Simulation summary

* In6AsSb5 (space group Pmm2): DFT (LDA) ΔE_f -0.11 eV atom⁻¹
* BaPt2Ge (space group P63/mmc): DFT-PBEsol ΔE_f -0.68 eV atom⁻¹
* V4ZnC2As (space group P-6m2): r²SCAN+D3(BJ)-ATM cell volume per atom 11.7 Å3/atom
* ordered Cs0.5K1.5S (space group P-4m2): DD-r²SCANH computed E_g^dir 4.341 eV
* Hf2ZrSnS8 (space group P1): r²SCAN+D3(BJ) effective mass of electrons 0.44 m_e
* BaNbS3 (space group Pm-3m): PBEsol+DMFT maximum long-time d-shell magnetic moment in the paramagnetic phase 0.144 μ_B, largest instantaneous d-electron local moment 1.708 μ_B, quasiparticle mass enhancement 1.126
* Ti3VMo4Pd4 (space group P-1): HSE12s computed band gap 0.00 eV
* MgPo (space group F-43m): SCAN+rVV10 cell volume per atom 36.1 Å3/atom
* CsKCa2Sb2 (space group P4mm): DFT (LDA) (remark: doubtful) harmonic mean of the directional hole effective masses 0.936 m_e
* Zr2B3 (space group Cmcm), +2% axial strain along [001] at fixed cross-section: r²SCAN+SOC density of states N(E) averaged over approximately E_F ± 0.2 eV 0.357 states/eV per atom
* ordered W0.5Mo0.5O3, two-dimensional (2D) nanosheet, strained +0.8% along both in-plane axes: LDA+SOC computed E_g^dir 2.502 eV
* CuTi4Al5 (space group P4/mmm): hybrid DFT (HSE06) ΔE_f -0.42 eV atom⁻¹
* Co5Ni6Al (space group Immm): DFT (r2SCAN) magnetic moment 1.07 μ_B/atom
* MgAg4Sn (space group F-43m): DFT-PBEsol cell volume per atom 19.0 Å3/atom
* ordered GaSe0.5S0.5, two-dimensional (2D) nanosheet: DFT (r2SCAN) lattice parameter a 3.679 Å, ⟨d_NN⟩ 2.399 Å, thickness d from the bottommost to the topmost atom 4.667 Å
* TiVN2 (space group C2/m), +0.75% uniaxial strain along [001]: DFT-PBEsol cell volume per atom 9.0 Å3/atom
* CuInSn2O6 (space group R3), -4.5% uniaxial strain along [0001], other dimensions held: DFT-PBEsol density of states N(E) averaged over approximately E_F ± 0.2 eV 0.719 states/eV per atom, ΔE vs. the undeformed cell 12.26 meV/atom, uniaxial stress σ (positive in tension) -6.706 GPa
* ZrW2AlC4 (space group C2/m): SevenNet-0 (machine-learned potential) ΔE_f -0.17 eV atom⁻¹
* BaCaCu4O6 (space group P21/m), on the lattice of CaPbCu4O6: DFT-PBEsol (remark: doubtful: the k-mesh, or the interpolation on it, may be too coarse) Voigt–Reuss–Hill shear modulus 16.75 GPa, aggregate Young's modulus Y (VRH) 46.51 GPa
* SbAl2NAs2 (space group Imm2): SevenNet-l3i5 (machine-learned potential) (remark: without LO-TO splitting) highest optical phonon frequency at Γ 539 cm^-1
* FeCo3 (space group I4/mmm): r²SCAN+rVV10 density of states N(E) averaged over approximately E_F ± 0.2 eV 0.653 states/eV per atom, average Fermi velocity 4.563 10⁵ m/s, DOS spin polarization near E_F -60.61 %, largest atomic spin magnetic moment 2.857 μ_B
* Hf3B2N (space group P-3m1), -1.2% uniaxial strain along [0001]: PET-OMat-S (machine-learned potential) cell volume per atom 13.2 Å3/atom
* Sr2MgO2I2 (space group C2/m), -1% biaxial strain in the (001) plane: DFT-PBEsol ΔE vs. the undeformed cell 1.453 meV/atom, mean biaxial stress (tension positive) -0.957 GPa
* MgIrRuMnC (space group Pmmm): hybrid DFT (HSE06) (remark: not the ground state) frequency of the lowest Γ-point optical mode (negative values denote imaginary frequencies) 127.6 cm^-1
* Cd3Be2Te5 (space group Imm2): GLLB-SC harmonic mean of the directional hole effective masses 0.290 m_e
* GeAs2Te4 (space group R-3m), -1% [11-20] uniaxial strain: rev-vdW-DF2 mean strain normal to the load axis 0.340 %
* KZnP (space group P-6m2): r²SCAN0+SOC cell volume per atom 24.3 Å3/atom [experiment: KZnP (P63/mmc): volume = 24.48 Å³/atom (diffraction)]
* Mo2Co5Rh (space group Amm2), (010) biaxial strain, ε = +3%: HSE03 magnetic moment 1.00 μ_B/atom
* Cd4Mg3S6Se (space group R3m): DFT-PBEsol harmonic mean of the directional hole effective masses 0.446 m_e
* C14H14B2N2O12Pt (space group P-1): HSE06+D3(BJ) computed E_g^dir 3.046 eV
* Mn2HfTeO8 (space group Cmmm): DFT-PBEsol Debye temperature from elastic wave velocities 552.1 K
* GaAl2B2Sb5 (space group R3m): hybrid DFT (HSE06) computed band gap 0.16 eV